DFT results

## In5 P3 Sb2 in R3m, (11-20)-oriented surface, 4.3 Å film
DFT-PBE results
electron affinity: 3.62 eV

## Al2 Rh1 in P4/mmm, neutral interstitial Rh, 24-atom cell, Al-rich
DFT-PBEsol results
formation energy: -0.39 eV

## Al4 Ta1 Ti1 in Amm2, (010)-oriented surface, 7.9 Å film
DFT-PBEsol results
work function: 4.40 eV

## C1 N1 Zr2 in R-3m, Zr-site Hf, 1 in 14
DFT-PBE results
density of states within about 0.4 eV of the Fermi level: 0.244 states/eV per atom

## Cd1 Mg1 O4 Zn2 in Amm2, (010)-oriented surface, 3.9 Å film
r2SCAN+rVV10 results
work function: 5.81 eV

## PbLi2Sn in Fm-3m, (110) surface, 5.0 Å film
DFT-PBE results
surface energy: 0.42 J/m2

## La3 Nb2 O16 Ta2 Y1 in C2
DFT (r2SCAN) results
electron effective mass: 2.81 m_e

## hexagonal diamond Sn in P63/mmc, (0001)-oriented surface, 3.8 Å film, hydrogen-capped
DFT-PBEsol results
surface energy relative to the bulk and H2 molecules: 0.336 J/m²

## Al3 Ga1 N4 in Pm-3m, Ga-site Zn, 1 in 4
DFT (LDA) results
remark: doubtful: it includes the strain energy of another functional's geometry
substitution energy: 1.58 eV

## Ge2 Si3 Sn1 in P3m1, (11-20)-oriented surface, 8.1 Å film, hydrogen-capped
SevenNet-l3i5 (machine-learned potential) results
surface energy relative to the bulk and H2 molecules: 0.318 J/m²

## As1 Cd2 Cl1 in P3m1
PET-MAD-S 1.6 (machine-learned potential) results
formation energy: -0.52 eV/atom

## Co2 Hf1 Si2 in I4/mmm, (100)-oriented surface, 3.7 Å film
DFT-PBE results
remark: doubtful: it includes the strain energy of another functional's geometry
surface energy: 2.31 J/m2

## CuAu-ordered GaAlN2 in P-4m2, N-site P, 1 in 16
MACE-MPA-0 (machine-learned potential) results
substitution energy: 2.84 eV

## tetradymite-type Sb2SeTe2, free-standing 2D crystal, 3 layers
PBE+D3(BJ) results
cleavage energy: 0.47 J/m2

## Ga1 Te2 Tl1 in I4/mcm
DFT (r2SCAN) results
volume: 31.8 Å³/atom
experimental value: volume = 30.48 Å³/atom (diffraction)

## Ge2BiSbTe5 in Cm, (010) surface, 9.1 Å film
hybrid DFT (HSE06) results
remark: doubtful
computed smallest direct gap: 0.499 eV

## Si8 Ta1 W3 in P4/mmm, neutral Si-site vacancy (next to 5 Si, 2 Ta and 3 W), 24-atom cell, from the pure elements
DFT-PBEsol results
formation energy: 3.08 eV

## γ-MoC in P-6m2, (11-20) surface, 10.1 Å film
DFT (r2SCAN) results
remark: doubtful: it includes the strain energy of another functional's geometry
surface energy: 3.56 J/m2

## RbKSn2O3 in R-3m
PBE+D3(BJ) results
remark: doubtful: the cell and its end members may not have kept one structure
energy of mixing from K2Sn2O3 and Rb2Sn2O3 in the R-3m structure: 3.801 meV/atom

## Mo2SeS3 in Cm, sheet, 1 layer
PBE+D3(BJ) results
cleavage energy: 0.53 J/m2

## Cl2 Mg1 in P42/mnm, neutral interstitial Mg, under -1% of biaxial strain in the (001) plane, 24-atom cell, Mg-rich
PW91 results
remark: doubtful: it includes the strain energy of another functional's geometry
formation energy: 2.82 eV

## C3 Hf1 Nb2 in C2/m
PET-OMAD-S (machine-learned potential) results
bulk modulus: 261 GPa

## YLuZn17 in R3m
LAK results
remark: doubtful: it includes the strain energy of another functional's geometry
formation energy: -0.22 eV/atom

## In1 N2 Sc1 in R-3m
DFT-PBE results
computed smallest direct gap: 2.294 eV

## cobalt pentlandite (Co9S8), Co-site Mn (6-fold site), 1 in 18
DFT (LDA) results
density of states within about 0.4 eV of the Fermi level: 0.597 states/eV per atom

## Mo1 Se1 Te1 in P63mc, free-standing 2D crystal, 2 layers
HSE06@PBE results
remark: doubtful
electron affinity: 4.41 eV

## Te4 Ti1 W1, free-standing 2D crystal
WC results
work function: 5.01 eV

## HfZrGe2O8 in I-4, Si substituting for Ge (site 2 of 2), 1 in 4
HSE06@PBE results
computed widest gap near the Fermi level: 5.969 eV
computed gap between filled and empty levels: 5.969 eV

## Hg1 Mg1 Se1 Te1 in R3m, (11-20)-oriented surface, 6.7 Å film
DFT-PBEsol results
ionization potential: 5.33 eV

## Ga1 In1 O3 in R-3, (0001)-oriented surface, 4.8 Å film
WC results
computed smallest direct gap: 1.310 eV
experimental value: bulk Ga1 In1 O3 (β-Ga2O3 type, C2/m): band gap = 3.3 eV (approximate)

## As1 Ni2 Sb1 in P-6m2
DFT-PBEsol results
lattice constant a: 3.762 Å
lattice constant c: 5.023 Å
density: 8.473 g/cm³
mean distance to the nearest neighbour: 2.455 Å
shortest distance between two atoms: 2.400 Å

## Ca2PbF6 in P-3m1, (10-10) surface, 3.5 Å film
PBE0@PBE results
computed band gap: 6.26 eV